- Mg2PbO4 (space group P4122): HSEsol average volume per atom 12 Å³/atom
- Ag2Ta2Se5 (space group P21/m): r2SCAN+rVV10 average volume per atom 23 Å³/atom
- HfSbPS6 (space group P21/c): r2SCAN+rVV10 average volume per atom 24 Å³/atom
- Sr8Ti8C9 (space group P4/nmm): DFT-r2SCAN average volume per atom 25 Å³/atom
- Li2PtTeSe5 (space group P21/c), no spin: DFT-r2SCAN average volume per atom 22 Å³/atom
- Ti3HfO5 (space group P21): r2SCAN+U average volume per atom 11 Å³/atom
- Al4Pd2RuFe (space group P4/mmm): DFT-r2SCAN average volume per atom 13 Å³/atom
- MoTiSi2 (space group Pmc21): DFT-r2SCAN average volume per atom 14 Å³/atom
- MoWS8 (space group P1): r2SCAN+D4 average volume per atom 23 Å³/atom
- WAlO4 (space group P-1): DFT-r2SCAN average volume per atom 10 Å³/atom [experiment: WAlO4 (C2/m): volume = 9.78 Å³/atom (diffraction)]
- GaPt2B2 (space group C2/m): DFT-r2SCAN average volume per atom 12 Å³/atom
- AlB8 (space group R-3m): DFT-r2SCAN average volume per atom 7 Å³/atom
- CdNiO2 (space group R-3m): r2SCAN+U average volume per atom 11 Å³/atom
- silver(II) fluoride (space group Cmce): DFT-r2SCAN average volume per atom 14 Å³/atom [experiment: AgF2 (Pbca): volume = 13.80 Å³/atom (diffraction)]
- Cu2Nd2O5 (space group Pbam): r2SCAN+U average volume per atom 12 Å³/atom
- zinc-blende VN (space group F-43m): DFT-r2SCAN average volume per atom 11 Å³/atom [experiment: VN (Fm-3m): volume = 8.77 Å³/atom (diffraction)]
- Ag2BiGeO5 (space group P21/c): r2SCAN+rVV10 average volume per atom 16 Å³/atom
- Cu5O7 (space group C2/c): DFT-r2SCAN average volume per atom 10 Å³/atom
- ReInBaO6 (space group P-6c2): r2SCANh average volume per atom 16 Å³/atom
- TiZr3O6 (space group R3): DFT-r2SCAN average volume per atom 12 Å³/atom
- Cu5GaO3S (space group Pc), no spin: r2SCAN+rVV10 average volume per atom 12 Å³/atom
- Ti2HfN4 (space group Cmcm): DFT-r2SCAN average volume per atom 10 Å³/atom
- aluminum phosphate (space group I-4): SCAN average volume per atom 15 Å³/atom [experiment: volume = 12.94 Å³/atom (diffraction)]
- Sc2Co2Se5 (space group P-1): r2SCAN+rVV10 average volume per atom 22 Å³/atom
- V2Mg4Cu2O11 (space group C2/m): DFT-HSE06 average volume per atom 12 Å³/atom
- Cu2NbHf (space group C2): DFT-r2SCAN average volume per atom 16 Å³/atom
- Ni2FeCr (space group P-1): DFT-r2SCAN average volume per atom 12 Å³/atom
- Mn5N (space group P-6m2): DFT-PBEsol average volume per atom 9 Å³/atom
- NiGeWO6 (space group Pbcn): r2SCAN+U average volume per atom 10 Å³/atom
- Sb2Si3S6 (space group P-1): r2SCAN+rVV10 average volume per atom 26 Å³/atom
- RuTi2O6 (space group P21/c): DFT-r2SCAN average volume per atom 10 Å³/atom
- InAu2YSe5 (space group P63/mmc): r2SCAN+rVV10 average volume per atom 25 Å³/atom